DFT results

According to SCAN, MoReS4 (P-6m2) (at 0.5 GPa) has a net magnetic moment μ of 0.1 μ_B/atom.

At the EV93 level, NiPbF6 (R-3) shows a net magnetic moment μ of 0.2 μ_B/atom.

At the PBEsol+SOC level, Na$_2$ScTiO$_4$ (P2/m) shows a net magnetic moment μ of 0.1 μ_B/atom.

At the r²SCAN level, Ru4CoNi3 (Imm2) shows a net magnetic moment μ of 0.2 μ_B/atom.

At the r²SCAN level, CoPt$_2$ (Immm) (up-up-down-down antiferromagnetic order) shows a net magnetic moment μ of 0.0 μ_B/atom.

At the PBEsol level, Mn$_2$CrGeS$_6$ (R3) (ε = +4.5% along [0001], all other strain components zero) shows a net magnetic moment μ of 0.7 μ_B/atom.

According to r²SCAN, Cr4Ge2CN (P-3m1) (spins ferromagnetic) has a net magnetic moment μ of 1.2 μ_B/atom.

According to LDA, ThSi2-type plutonium disilicide (remark: not the ground state) has a net magnetic moment μ of 1.8 μ_B/atom.

At the rVV10 level, manganese thiogallate (P-3m1) (remark: not the ground state) shows a net magnetic moment μ of 0.7 μ_B/atom.

According to HSE06, UNiSb (P6$_3$/mmc) has a net magnetic moment μ of 0.9 μ_B/atom.

At the mBEEF level, manganese distannide (I4/mcm) shows a net magnetic moment μ of 1.2 μ_B/atom.

According to LDA, FeRh (Pmma) (remark: not the ground state) has a net magnetic moment μ of 0.8 μ_B/atom. Experiment gives FeRh (CsCl-type, Pm-3m) a saturation moment per atom of 1.85 μB (polycrystal, 52.0 at.% Rh; high-temperature ferromagnetic phase, extrapolated to 0 K, magnetization).

At the r²SCAN level, Hf$_3$Cr$_2$C$_4$N (R3m) shows a net magnetic moment μ of 0.5 μ_B/atom.

At the PBEsol+SOC level, rhenium hexafluoride (R-3) shows a net magnetic moment μ of 0.1 μ_B/atom.

At the PBEsol level, Ti$_2$FeCo (P4/mmm) shows a net magnetic moment μ of 0.2 μ_B/atom.

According to rSCAN, Mn$_3$PtNi$_2$ (Pmma) has a net magnetic moment μ of 2.3 μ_B/atom.

According to r²SCAN, MnFeGe (Pmmn) (at 6 GPa) has a net magnetic moment μ of 1.8 μ_B/atom.

At the r2SCAN+rVV10 level, CrSn2TaO8 (Immm) shows a net magnetic moment μ of 0.2 μ_B/atom.

At the HSE06 level, MnNi$_5$Ga$_6$ (Immm) (remark: not the ground state) shows a net magnetic moment μ of 0.3 μ_B/atom.

At the HSE06+D3(BJ) level, vanadium triiodide (C2/m) shows a net magnetic moment μ of 0.5 μ_B/atom. Measurements on VI3 (R-3) find a saturation moment per atom of 0.3 μB (magnetization).

At the HSE06 level, Sr$_2$RuMnO$_6$ (P4/mbm) shows a net magnetic moment μ of 0.6 μ_B/atom.

At the AM05+U level, MnAs$_2$O$_6$ (P-31m) (120° spiral magnetic order) shows a net magnetic moment μ of 0.0 μ_B/atom.

According to HSE06, PbCo$_2$F$_6$ (P-31m) has a net magnetic moment μ of 0.7 μ_B/atom.

According to HSE06, Rb2MnI4 (I4/mmm) (remark: not the ground state) has a net magnetic moment μ of 0.7 μ_B/atom.

According to r²SCAN, triuranium octoxide (Cmmm) (C222 starting geometry) has a net magnetic moment μ of 0.2 μ_B/atom.

According to LDA (VWN), Ta$_5$Fe$_4$Cu (P4/mmm) has a net magnetic moment μ of 0.3 μ_B/atom.

According to BLYP, gamma-manganese sulfide (at a pressure of 1.5 GPa) (remark: not the ground state) has a net magnetic moment μ of 2.5 μ_B/atom.

At the PBEsol level, Co3Al2 (P4/mmm) (remark: doubtful) shows a net magnetic moment μ of 0.4 μ_B/atom.

According to BEEF-vdW, MnCo$_2$Ga$_3$ (P4/mmm) (at a pressure of 12 GPa) has a net magnetic moment μ of 0.4 μ_B/atom.

According to r²SCAN, Fe$_{14}$CoPd (I4/mmm) has a net magnetic moment μ of 2.4 μ_B/atom.

At the r2SCAN+D3(BJ) level, europium(III) bromide (Cmcm) shows a net magnetic moment μ of 1.5 μ_B/atom.

According to vdW-DF2, plutonium monotelluride (Pm-3m) has a net magnetic moment μ of 3.0 μ_B/atom.